{"compound": "magnesium tantalate", "space_group": "P42/mnm, no. 136", "system": "+3.6% uniaxial strain along [001]", "method": "HSE06@PBE", "computed minimum vertical band gap [eV]": 4.848, "expt.": "MgTa2O6 (P42/mnm): optical gap = 4.28 eV (at an unstated temperature, from the absorption edge in transmission, on a single crystal)"}
{"compound": "La2YAlO6", "space_group": "P4/mmm, no. 123", "method": "HSE06@PBE", "computed minimum vertical band gap [eV]": 3.776}
{"compound": "WO3", "space_group": "Pm-3m", "system": "-4.5% uniaxial strain along [001], other dimensions held", "method": "HSE06@PBE", "computed minimum vertical band gap [eV]": 3.188, "expt.": "unstrained WO3 (P21/c): smallest direct gap = 3.5 eV (direct optical gap, photoelectrochemical)"}
{"compound": "zinc-blende PbTe", "space_group": "F-43m", "method": "B3PW91", "computed minimum vertical band gap [eV]": 1.765, "expt.": "PbTe (rocksalt, Fm-3m): smallest direct gap = 0.32 eV (300 K, direct)"}
{"compound": "α-mercuric sulfide", "method": "GW (G₀W₀@PBE)", "computed minimum vertical band gap [eV]": 2.085, "expt.": "band gap = 2.0 eV"}
{"compound": "HfO2", "space_group": "P42/nmc", "system": "+1.5% uniaxial strain along [001]", "method": "GW (G₀W₀@PBE)", "computed minimum vertical band gap [eV]": 6.420, "expt.": "unstrained HfO2 (phase not stated): smallest direct gap = 5.9 eV"}
{"compound": "GaAsP2", "system": "free-standing 2D crystal", "method": "DFT (PBE)", "computed minimum vertical band gap [eV]": 0.388}
{"compound": "ordered Sc0.8Ga0.2N", "space_group": "R-3m, no. 166", "system": "on the lattice of Sc4InN5", "method": "WC", "computed minimum vertical band gap [eV]": 1.322}
{"compound": "ordered Ge0.5Si0.5S2", "space_group": "I-4, no. 82", "system": "+2.4% uniaxial strain along [110]", "method": "hybrid DFT (HSE06)", "computed minimum vertical band gap [eV]": 3.696}
{"compound": "HfZrSi2O8", "space_group": "I-4m2, no. 119", "system": "+2.25% shear strain between [110] and [001]", "method": "DFT (PBE)", "computed minimum vertical band gap [eV]": 5.013}
{"compound": "MgZn5Se3Te3", "space_group": "P3m1, no. 156", "method": "HSEsol", "computed minimum vertical band gap [eV]": 1.601}
{"compound": "SiCO4", "space_group": "P21, no. 4", "system": "+2.4% biaxial strain in the (010) plane", "method": "PBE0@PBE", "computed minimum vertical band gap [eV]": 9.229}
{"compound": "ordered Si0.5Ge0.5", "space_group": "Imm2, no. 44", "method": "B3LYP", "computed minimum vertical band gap [eV]": 1.745}
{"compound": "boron phosphide", "space_group": "P-6m2, no. 187", "method": "GFN1-xTB (tight binding)", "computed minimum vertical band gap [eV]": 0.733, "expt.": "BP (F-43m): smallest direct gap = 4.25 eV (film, photo- and electroreflectance)"}
{"compound": "ordered In0.125Ga0.875Se", "space_group": "P3m1, no. 156", "system": "+1.2% shear strain between [1-100] and [0001]", "method": "RPBE+D3", "computed minimum vertical band gap [eV]": 0.930}
{"compound": "SnPtSe4", "system": "free-standing 2D crystal, +0.5% biaxial strain in its plane", "method": "DFT (r2SCAN)", "computed minimum vertical band gap [eV]": 1.512}
{"compound": "ordered Sn0.75Ge0.25O2", "space_group": "C2/m, no. 12", "system": "-1.5% biaxial strain in the (001) plane", "method": "DFT (PBE)", "computed minimum vertical band gap [eV]": 1.142}
{"compound": "Ga4AlAsPSb3", "space_group": "Cm, no. 8", "method": "HSE06@PBE", "computed minimum vertical band gap [eV]": 0.816}
{"compound": "lithium formate monohydrate (LiCH3O3)", "method": "HSE06@PBE", "computed minimum vertical band gap [eV]": 7.347}
{"compound": "SnSi7C8", "space_group": "R3m", "method": "optB88-vdW", "computed minimum vertical band gap [eV]": 2.554}
{"compound": "ordered In0.5Ga0.5Se", "space_group": "P-3m1, no. 164", "system": "-2.4% biaxial strain in the (0001) plane", "method": "HSEsol", "computed minimum vertical band gap [eV]": 1.645}
{"compound": "HfZrO4", "space_group": "Pc", "system": "-0.8% biaxial strain in the (001) plane", "method": "HSE06@PBE", "computed minimum vertical band gap [eV]": 6.212}
{"compound": "NaTlI2", "space_group": "P4/mmm", "method": "DFT (r2SCAN)", "computed minimum vertical band gap [eV]": 2.837}
{"compound": "ZnInAlO4", "space_group": "Imma, no. 74", "system": "-3% uniaxial strain along [010]", "method": "HSE03", "computed minimum vertical band gap [eV]": 3.756}
{"compound": "ordered W0.25Mo0.75Se2", "space_group": "Pmm2, no. 25", "method": "rev-vdW-DF2", "computed minimum vertical band gap [eV]": 1.093}
{"compound": "LaScAl2O6", "space_group": "I-42m, no. 121", "system": "at 1.5 GPa", "method": "HSE06+D3(BJ)-ATM", "computed minimum vertical band gap [eV]": 4.661}
{"compound": "BST50", "space_group": "P4mm, no. 99", "method": "LAK", "computed minimum vertical band gap [eV]": 2.893, "expt.": "BaSrTi2O6 (alloy, Pm-3m): smallest direct gap = 3.96 eV (film, optical transmittance)"}
{"compound": "BiScO3", "space_group": "R3m", "method": "DFT (r2SCAN)", "computed minimum vertical band gap [eV]": 3.908}
{"compound": "CsCdF2I", "space_group": "Pmmm, no. 47", "system": "+1% biaxial strain in the (001) plane, other dimensions held", "method": "PBE0@PBE", "computed minimum vertical band gap [eV]": 3.952}
{"compound": "ZnTe2O5", "space_group": "Pbcn, no. 60", "method": "DFT (r2SCAN)", "computed minimum vertical band gap [eV]": 2.717}
{"compound": "PbSb2O6", "space_group": "P-31m", "system": "at 1.5 GPa", "method": "HSE06@PBE", "computed minimum vertical band gap [eV]": 3.502}
{"compound": "SnTi3Se8", "space_group": "P-4, no. 81", "system": "on the lattice of SnGe3Se8", "method": "GLLB-SC", "computed minimum vertical band gap [eV]": 1.747}